[DFT (r2SCAN)] MgTiN2 in R-3m: computed Kane energy EP of the lowest direct interband transition = 2.32 eV
[DFT (r2SCAN)] Fe7GaAl4 in P-3m1: net spin moment = 1.39 Bohr magnetons per atom
[DFT (PBEsol)] Th3Hg2C in Pmmn: elastic shear modulus = 32 GPa, Young's modulus (Y) = 84 GPa
[r2SCAN+U, with HSE06's ε∞] inverse trirutile Cr2WO6 in P42/mnm: top of the phonon spectrum at Γ with the LO–TO correction applied = 861 1/cm, greatest of the three principal refractive indices = 2.47
[DFT (r2SCAN)] YPtIn4 in Cmcm: compression modulus = 83 GPa
[DFT (r2SCAN)] Ta2AlC MAX phase in P63/mmc: net spin moment = 0.00 Bohr magnetons per atom
[Boltzmann equation in r2SCAN, with Nb's mass set to 45] wolframite-type ScNbO4 in P2/c, temperature: 300, mass of: Nb, mass: 45.0: Tr(κph)/3 at room temperature from the phonon Boltzmann equation at the r2SCAN level, with one atomic species assigned a different mass = 9.18 W/(m·K), r2SCAN Boltzmann-transport lattice thermal conductivity κl along the best-conducting direction at room temperature after mass substitution on one element = 11.38 W/(m·K), r2SCAN BTE phonon thermal conductivity κph in the direction of poorest heat conduction at room temperature, with one element assigned a different mass = 6.57 W/(m·K), κL,max/κL,min at room temperature (r²SCAN, BTE, mass of one element modified) = 1.73, orientationally averaged lattice thermal conductivity κl at room temperature with monoisotopic elements and mass substitution on one species (Peierls–Boltzmann equation, r2SCAN) = 9.19 W/(m·K), mean relative phonon linewidth at room temperature (BTE, r2SCAN, one element's mass changed) = 1.76 %
[DFT (r2SCAN)] LaAl4 in I4/mmm: net spin moment = 0.00 Bohr magnetons per atom
[DFT (r2SCAN)] clinoenstatite (MgSiO3) in P21/c: atomic volume = 10.3 A^3/atom [experiment: volume 10.41 Å³/atom (diffraction)]
[DFT (r2SCAN)] Li3Ir2In3 in R3m: net spin moment = 0.00 Bohr magnetons per atom
[r2SCAN+U] NaGdTi2O6 in Pmn21 (remark: without scattering by spins): κL along a at room temperature (BTE, r2SCAN+U) = 4.03 W/(m·K), r2SCAN+U phonon thermal conductivity in the b direction at room temperature from the Boltzmann transport equation = 3.24 W/(m·K), r²SCAN+U Boltzmann transport lattice thermal conductivity κ_lat along [001] at room temperature = 3.56 W/(m·K), lattice thermal conductivity along the most conductive direction at room temperature (BTE, r2SCAN+U) = 4.03 W/(m·K), average κL at room temperature without isotope scattering (r2SCAN+U, phonon BTE) = 3.63 W/(m·K)
[DFT (PBEsol)] MnFe6Ga6 in Immm: net spin moment = 1.13 Bohr magnetons per atom